Task: estimate the GW (G₀W₀@PBE) result for LaAlO$_3$ in P3m1.
Answer: theoretical band gap E$_g$ 3.5 eV
As measured, LaAlO3 (perovskite) has a band gap of 5.6 eV (d-state bandgap).

Task: estimate the GFN1-xTB (tight binding) result for ordered W$_{0.5}$Mo$_{0.5}$Se$_2$ in P$\bar{6}$m2 (-1.5% uniaxial strain along [0001]).
Answer: strain energy 1.133 meV atom⁻¹ and stress along the uniaxial loading direction (positive for tension) -1.306 GPa

Q: What does PBEsol give for ZrSi$_3$Ge$_4$ in P3m1 (remark: doubtful: the gap is so narrow that the bands may be crossed or inverted)?
A: The theoretical smallest direct gap is 0.392 eV.

Task: estimate the PBE result for PdNiGeSi in Pmn21 (-1% biaxial strain in the (001) plane).
Answer: density of electronic states g(E) within roughly 0.2 eV on either side of the Fermi level 0.270 states/eV per atom

Task: estimate the PET-MAD-S 1.6 (machine-learned potential) result for AlN in P63/mmc.
Answer: G$_{VRH}$ 189.4 GPa, E$_{VRH}$ 452.9 GPa, energy difference ΔE with respect to the zincblende phase 296.1 meV atom⁻¹, Poisson's ratio (Voigt–Reuss–Hill average) 0.196, longitudinal acoustic velocity (polycrystalline average) 11.10 km s⁻¹ and polycrystalline transverse sound velocity 6.828 km s⁻¹
When AlN (P63mc) is measured, the shear modulus is 131 GPa (ceramic, average over several tests, plate impact tests), the Young's modulus is 310 GPa (ceramic, 99.8% pure), the Poisson's ratio is 0.24 (ceramic, 298 K, hot-pressed) and the longitudinal speed of sound is 10400 m/s, or 10.4 km/s (single crystal, thickness extensional mode). When AlN (wurtzite, P63mc) is measured, the transverse speed of sound is 6333 m/s, or 6.333 km/s.

Task: estimate the mBJ result for Li$_2$TiWO$_6$ in R3.
Answer: theoretical band gap E$_g$ 3.7 eV

Q: What does PBEsol give for ordered Ga$_{0.5}$Al$_{1.5}$O$_3$ in Cm (+1.5% biaxial strain in the (001) plane, other dimensions held)?
A: The strain energy is 5.464 meV atom⁻¹ and the direction-averaged in-plane stress σ$_{ip}$ (positive for tension) is 6.279 GPa.

Q: What does MACE-MPA-0+D3(BJ) (machine-learned potential) give for Mo$_2$SSe$_2$Te in P3m1 (+6.75% shear strain between [11-20] and [0001])?
A: The lowest optical phonon frequency at Γ (imaginary shown as negative) is 10.19 cm⁻¹.

Task: estimate the LAK result for Ba$_2$ZrSnO$_6$ in Fm$\bar{3}$m.
Answer: theoretical smallest direct gap 5.088 eV
As measured, BaZr0.5Sn0.5O3 (alloy, Pm-3m) has a band gap of 4.2 eV (UV-vis diffuse reflectance at room temperature).

Task: estimate the PBE result for an ultrathin sheet of Zn$_2$NBr (remark: doubtful).
Answer: ionization potential (IP) 4.3 eV

Task: estimate the PBE result for GaN (+3.6% biaxial strain in the (11-20) plane, other dimensions held).
Answer: strain energy 39.14 meV atom⁻¹ and direction-averaged in-plane stress σ$_{ip}$ (positive for tension) 13.36 GPa

Q: What does rSCAN give for ordered Ga$_{0.875}$Al$_{0.125}$P in P$\bar{4}$m2 (remark: doubtful: it includes the strain energy of another functional's geometry)?
A: The formation energy is -0.6 eV/atom.